DFT results

With LDA, we obtain for SnReSe₄ in P2/m a net magnetization of 0.0 μB/atom.
Calculations on Tl₃SbTe₃ in R3m (applied [0001]–[112̄0] shear of +6.75%) with GGA-PBEsol (remark: doubtful) yield a shortest Tl–neighbor distance in the first coordination shell of 3.252 angstrom and a longest Tl bond length in the first coordination shell of 3.366 angstrom.
With GGA-PBEsol, we obtain for PbGeC₂ in P4̄m2 a ΔH_f of 1.0 eV per atom.
Calculations on PbZnSe₂ in R3̄m with PET-MAD-S 1.6 (machine-learned potential) yield a ΔH_f of -0.6 eV per atom.
Calculations on YInAl₂N₄ in Cm (in the YInGa₂N₄ lattice) with r²SCAN yield an electron effective mass m* of 0.20 m_0.
With GGA-PBEsol, we obtain for BaSrHf₂Ag₄Bi₄ in R3m a volume of 28 A^3/atom.
With HSE, we obtain for a nanosheet of CaCdCl₄ a calculated band-gap energy of 5.5 eV.
With GGA-PBEsol, we obtain for Sb₄P₃I₃ in Pm (at 1 GPa) a calculated band-gap energy of 0.0 eV.
With rev-vdW-DF2, we obtain for alpha-PbSnF4 in P4/nmm a ΔH_f of -2.4 eV per atom.
With GGA-PBEsol, we obtain for CdHfAs₂O₈ in I4̄m2 ((001) in-plane biaxial strain of -1.6%) an out-of-plane strain normal to (001) of 1.112 %.
Calculations on CuMn₂AsSe₄ in Cm with GGA-PBEsol yield a shortest Mn–neighbor distance in the first coordination shell of 2.407 angstrom and a longest Mn bond length in the first coordination shell of 2.508 angstrom.
With PET-OMAD-S (machine-learned potential), we obtain for Ruddlesden-Popper Sr₂ZrO₄ in I4/mmm a min. optical phonon freq. at Γ (imag. as negative) of -41.58 cm⁻¹.
Calculations on LuSbO3 in R-3 with LDA (VWN) yield a hole effective mass m_h* harmonically averaged over directions of 5.652 m_0.
With rigid-ion Morse (force field), we obtain for Zn2SnGeO6 in R3 a single-crystal elastic constant C44 of 105.8 GPa, a Poisson's ratio from the Hill-averaged bulk and shear moduli of 0.279, a v_L (polycrystal) of 7.228 km/s, a v_t (polycrystal) of 4.002 km/s and a θ_D^el of 611.8 K.
With GGA-PBEsol, we obtain for InNaO in P4/mmm a volume of 17 A^3/atom.
Calculations on TaSi5C3Ge3 in Pm with PET-OMat-S (machine-learned potential) yield a ΔH_f of 0.3 eV per atom.
With GGA-PBE, we obtain for Sr₂MgReO₆ in Fm3̄m (at 20 GPa) a cell parameter a of 7.668 angstrom, a density of 7.096 g/cm³, a nearest-neighbor distance averaged over all atoms of 2.062 angstrom, a shortest Re–neighbor distance in the first coordination shell of 1.895 angstrom, a longest Re bond length in the first coordination shell of 1.895 angstrom and a ΔV/V_0 of -11.02 %.
With r²SCAN, we obtain for pyrite-type magnesium difluoride a volume of 10 A^3/atom. As measured, MgF2 (P42/mnm) has a volume of 10.87 Å³/atom (diffraction).
Calculations on Cu₄As₂Se in P6̄m2 with optB88-vdW yield a calculated band-gap energy of 0.0 eV.
Calculations on SrAuSi₃ in I4mm (+2.25% biaxial strain in (001), no Poisson relaxation) with revPBE+D3(BJ) (remark: doubtful) yield a strain energy per atom of 11.95 meV atom⁻¹.
Calculations on LaYTaNbO₈ in P2 with HSE yield a calculated band-gap energy of 5.0 eV.
With GGA-PBE, we obtain for NaLiB₂O₄ in I4̄ (ε_[110] = -1.2%, uniaxial) an electron effective mass m* of 0.64 m_0.
Calculations on In₃Ge in Fm3̄m with GGA-PBEsol (remark: doubtful: the k-mesh, or the interpolation on it, may be too coarse) yield an average DOS within approximately ±0.2 eV of the Fermi level of 0.383 states/eV per atom and an avg. Fermi velocity v_F of 12.04 10⁵ m/s.
Calculations on RuCu3 in P4/mmm with LDA yield a ΔH_f of 0.2 eV per atom.